Calculated properties

With PBEsol, we obtain for ordered GaAs$_{0.8}$Sb$_{0.2}$ (Imm2) (remark: without LO-TO splitting) a highest optical phonon frequency at Γ of 260 cm^-1.
With r2SCAN, we obtain for the magnesium niobium oxide MgNb$_{2}$O$_{6}$ (Amm2) a cell volume per atom of 17.0 Å³/atom. In experiments on MgNb2O6 (Pbcn), the volume is 11.31 Å³/atom (diffraction).
With r2SCAN, we obtain for InGaSb$_{2}$O$_{8}$ (P$\bar{1}$) a CBM effective mass of 0.24 m_0.
With LDA, we obtain for Hf2VMo2 (R-3m) (+2.4% uniaxial strain along [11-20]) a calculated electronic band gap of 0.00 eV.
Calculations on MgSiAsP (I212121) with r2SCAN yield a cell volume per atom of 22.1 Å³/atom.
Calculations on B2 LuPd with PET-OMAD-S (machine-learned potential) yield a Hill-averaged shear modulus G$_{H}$ of 34.57 GPa, a VRH-averaged elastic modulus E of 93.11 GPa, a single-crystal elastic constant C11 of 144.9 GPa, a single-crystal elastic constant C12 of 79.31 GPa, a single-crystal elastic constant C44 of 35.80 GPa and a polycrystalline Poisson's ratio ν (Hill average) of 0.347.
With PET-OMAD-S (machine-learned potential), we obtain for the lutetium aluminum oxide LuAlO$_{3}$ (P2$_{1}$/m) a cell volume per atom of 13.1 Å³/atom.
Calculations on 3R-NbSe$_{2}$ ([11$\bar{2}$0] axis strained by -1.5%, remaining dimensions unchanged) with r²SCAN+D3(BJ) yield a frequency of the lowest Γ-point optical mode (negative values denote imaginary frequencies) of 135.7 cm^-1.
With PBEsol, we obtain for Hf$_{4}$Ge$_{4}$Se$_{3}$S (I4mm) a transverse sound velocity v$_{t}$ of the polycrystalline aggregate of 2.899 km/s and a Θ$_{D}$ (elastic) of 365.0 K.
Calculations on CaCo2SiSb (I4mm) (+2.4% biaxial strain in the (001) plane, other dimensions held) with r2SCAN yield a frequency of the lowest Γ-point optical mode (negative values denote imaginary frequencies) of 142.1 cm^-1.
With PBEsol, we obtain for NaIrSSe (R3m) a reciprocal of the direction-averaged inverse hole effective mass of 0.852 m_0.
Calculations on the Ag-Au-In compound AgAuIn$_{2}$ (P$\bar{3}$m1) with r2SCAN yield a density ρ of 9.813 g cm⁻³, a ⟨d$_{NN}$⟩ of 2.832 Å, a length of lattice vector a of 4.294 Å, a lattice parameter c of 5.664 Å and a ⟨d$_{NN}$⟩ (Ag site, 8-fold coordination) of 2.867 Å.
With r²SCANh, we obtain for Na5H4F (C2/m) a calculated electronic band gap of 5.15 eV.
Calculations on the Sc-Mn-Al compound Sc$_{2}$Mn$_{2}$Al (Immm) with PBEsol+DMFT yield a calculated electronic band gap of 0.00 eV.
With PBEsol, we obtain for the Ru-Co-Ni-Al compound RuCoNiAl$_{3}$ (P4mm) ((110) biaxial strain, ε = +1%) a frequency of the lowest Γ-point optical mode (negative values denote imaginary frequencies) of 132.6 cm^-1.
With r2SCAN, we obtain for Al$_{2}$In$_{3}$NAs$_{4}$ (Cm) a cell volume per atom of 23.0 Å³/atom.